Computed values

Crystal	Space group	Case	Functional	Remark	Result	lab value
In3GaN4	No. 121	-	HSE06	-	computed minimum direct band gap 0.93 eV	-
MnRhO4	No. 14	-	r2SCAN+U	-	E_form -1.43 eV atom⁻¹	-
CsBi(CO3)2	No. 15	-	HSE06 with spin-orbit coupling	-	valley splitting at the valence band maximum (HSE06) 0.000 meV; Rashba contribution to the spin texture at the conduction band edge (HSE06) 0.00 %; relative weight of the Rashba component in the HSE06 valence-band-edge spin texture 0.00 %	-
TaCrB2	No. 38	-	r2SCAN	-	ρ_calc 10.77 g/cc; cohesive energy per atom 6.53 eV atom⁻¹; Fermi-level density of states 0.52 per eV per atom	-
Mo2SiSe2S4	No. 156	-	G0W0@r2SCAN (with r2SCAN's spin-orbit coupling added)	-	computed direct bandgap Eg,dir (G0W0 with SOC) 1.01 eV; computed difference between the direct and fundamental band gaps (G0W0+SOC) 0.00 eV	-
Tl2O	No. 186	-	rev-vdW-DF2	-	average volume per atom 23.5 Å³ per atom	Tl2O (R-3m): volume = 22.51 Å³/atom (diffraction)
MgSnAsP	No. 24	-	r2SCAN+rVV10	-	E_form -0.40 eV atom⁻¹	-
V2Ru4ZnSn	No. 123	-	HSE06	-	average volume per atom 13.8 Å³ per atom	-
LiTi4Ru6SnSb3	R3m	-	G0W0@r2SCAN (with r2SCAN's spin-orbit coupling added)	-	computed direct bandgap Eg,dir (G0W0 with SOC) 0.96 eV; computed difference between the direct and fundamental band gaps (G0W0+SOC) 0.31 eV	-
Mg3NiO4	No. 166	-	r2SCAN+U	-	ρ_calc 4.39 g/cc; decomposition energy ΔEd (compound minus competing phases) 12 meV/atom	-
Al4Si	No. 139	-	vdW-DF-cx	-	ρ_calc 2.84 g/cc; Fermi-level density of states 0.379 per eV per atom	-
HfNbONS2	No. 4	-	r2SCAN	-	r2SCAN electronic dielectric constant 9.36	-
Cd3Ge3Mo2O12	No. 230	-	r2SCAN+U	-	K0 141 GPa	-
Mg2SeS	No. 115	temperature: 450	r2SCAN	-	lattice contribution to the thermal conductivity at 450 K, maximized over direction (Boltzmann equation, r2SCAN functional) 13.92 W/m-K; isotope-pure κph at T = 450 K, averaged over directions (BTE, r2SCAN) 13.52 W/m-K; r2SCAN BTE 4ph share of heat-carrying phonon scattering at T = 450 K 15.9 %; thermal-conductivity-weighted median phonon mean free path at 450 K from r2SCAN BTE calculations 61.4 nm; lattice thermal conductivity κa at 450 K from r2SCAN BTE calculations 13.92 W/m-K; lattice thermal conductivity along the b axis at 450 K (BTE, r2SCAN) 13.92 W/m-K	-
LiCuO2	C2/m	temperature: 300	r2SCAN+U	-	r2SCAN+U Boltzmann-transport lattice thermal conductivity κl along the highest-κ direction at 300 K 33.03 W/m-K; average lattice thermal conductivity of the isotopically pure crystal at 300 K (BTE, r2SCAN+U) 15.65 W/m-K; four-phonon scattering fraction for heat-carrying modes at 300 K from the Boltzmann transport equation with r2SCAN+U 15.5 %; MFP above which phonons contribute half of κL at 300 K from the Boltzmann transport equation with r²SCAN+U 15.8 nm; a-axis lattice thermal conductivity κ_lat at 300 K (r2SCAN+U, phonon BTE) 6.16 W/m-K; b-axis lattice thermal conductivity κl at T = 300 K from Boltzmann transport theory at the r²SCAN+U level 33.03 W/m-K	-
ilmenite NiTiO3	No. 148	(10-14)-oriented surface	r2SCAN	-	ionization potential 6.56 eV	-
PbCu2SiS4	No. 152	-	HSE06	-	net magnetic moment μ 0.00 μ_B/atom	-
AuBS2	No. 122	(211)-oriented surface	r2SCAN	perhaps lowered by a distortion	surface energy per unit area 0.14 J/m²	-
PaMn2	No. 139	-	r2SCAN	-	photon-energy span of the hyperbolic band 0.00 eV; C*ab 8; L* colour parameter 83; CIE a* 3; b* 7; plasma energy (minimum over polarisation directions) 3.53 eV	-
LiBaAgSiTe4	No. 82	-	HSE06+D3	-	computed minimum direct band gap 0.76 eV; ρ_calc 5.57 g/cc; decomposition energy ΔEd (compound minus competing phases) 12 meV/atom	-
ReSeS	No. 15	temperature: 300	r2SCAN+rVV10	-	κL,c(300 K) from DFT (r2SCAN) + phonon BTE 2.98 W/m-K	-
Ag2AuSn5P6	No. 164	-	r2SCAN	-	K0 77 GPa	-
Zn3Ga4N6	Pnnm	(001) surface	r2SCAN	-	surface energy per unit area 1.66 J/m²	-
ZrN	No. 194	-	r2SCAN+rVV10	-	ρ_calc 7.28 g/cc; decomposition energy ΔEd (compound minus competing phases) -101 meV/atom; cohesive energy per atom 7.42 eV atom⁻¹; Fermi-level density of states 0.10 per eV per atom	ZrN (Fm-3m): density = 7.29 g/cm³; ZrN (NaCl type, Fm-3m): cohesive energy = 7.25 eV per atom
Zn2InPSe2	No. 44	-	r2SCAN+rVV10	-	E_form -0.65 eV atom⁻¹	-
LaCrO3	Pnma	-	r2SCAN+U	-	shear modulus of elasticity 99 GPa; Young's modulus of elasticity 252 GPa	-
pyrochlore Bi2Ti2O7	-	-	r2SCAN	-	r2SCAN electronic dielectric constant 7.42	-
Mg6CBi2	No. 225	(110)-oriented surface	r2SCAN	-	work function Φ 3.08 eV	-
Ba8Al16O31	No. 5	-	r2SCAN	-	net magnetic moment μ 0.00 μ_B/atom	-
MgNiO2	No. 74	-	r2SCAN+U	-	net magnetic moment μ 0.00 μ_B/atom	-
Pb2GeTa4O13	P21	-	r2SCAN	-	ρ_calc 7.98 g/cc; decomposition energy ΔEd (compound minus competing phases) 11 meV/atom	-
FeGa2N3	I-4m2	-	r2SCAN	-	E_form -0.44 eV atom⁻¹	-